Computed values

Cu2GaAlO2Se2 [C2] was studied in DFT-r2SCAN, where its V/N equals 16 Å3/atom.

Within PET-OMAD-S (machine-learned potential), cristobalite-type germanium dioxide [#92] is found to have a V/N of 15 Å3/atom. Experimentally, GeO2 (P42/mnm) has a volume of 9.20 Å³/atom (diffraction).

YSc3O8 [#8] was studied in SevenNet-l3i5 (machine-learned potential), where its V/N equals 11 Å3/atom.

Within DFT-HSE06, LiRh2In [#225] is found to have a V/N of 15 Å3/atom.